Co₂FeNi₉ (P4/mmm) by PBEsol → formation energy 0.0 eV per atom
Ir₂Nb₅Zr (P4̄m2) by SevenNet-l3i5 (machine-learned potential) (remark: without LO-TO splitting) → highest zone-center phonon frequency 250 cm⁻¹
NbVReMoB4 (Amm2), -0.5% biaxial strain in the (100) plane by r2SCAN → volume 10 Å³ per atom
kesterite-type CZSiS by HSE06 → mean electron effective mass 0.24 electron masses
BCo₆Hf₂ (Fm3̄m) by PET-OMat-S (machine-learned potential) → volume 12 Å³ per atom
MnAl2Pb (P63/mmc) by r2SCAN (remark: doubtful) → net magnetic moment 0.8 μB per atom
tantalum(IV) sulfide (R3̄m), -1% [0001] uniaxial strain by MS-PBEl → density of states within about 0.2 eV of the Fermi level 0.503 states/eV per atom
Co₄GeSn (Pmc2₁) by PET-OMat-S (machine-learned potential) → lowest optical phonon at the zone centre (negative if imaginary) 82.33 cm⁻¹
CuIn₃Nd (I4mm) by r2SCAN → density of states within about 0.2 eV of the Fermi level 1.089 states/eV per atom, spin polarisation near the Fermi level 68.65 %, largest spin moment on one atom 2.978 μB
GeSi (P4₁22) by PBEsol → volume 21 Å³ per atom
GeInPt₅ (P4/mmm), (001) plane strained biaxially by -0.75% by HSE06 → calculated band gap 0.0 eV
NbSSe₃Sn (Cm) by rev-vdW-DF2 → calculated band gap 0.0 eV
MoRhTa₆W₄ (Imm2) by r²SCAN+rVV10 (remark: doubtful: it includes the strain energy of another functional's geometry) → formation energy -0.2 eV per atom
NiRu₂Sn (P4/mmm) by r2SCAN → bulk modulus 229 GPa
MgCdS2 (P4/mmm), on the lattice of MgCdSe2 by r2SCAN → elastic constant C33 61.58 GPa, elastic constant C44 40.83 GPa, Poisson's ratio (Hill average) 0.239, longitudinal speed of sound in a polycrystal 4.546 km/s, transverse speed of sound in a polycrystal 2.662 km/s, elastic Debye temperature 314.1 K
B19 PtV, +2.4% [100] uniaxial strain by TM → volume 14 Å³ per atom [observed: unstrained PtV (P4/mmm): volume = 14.08 Å³/atom (diffraction)]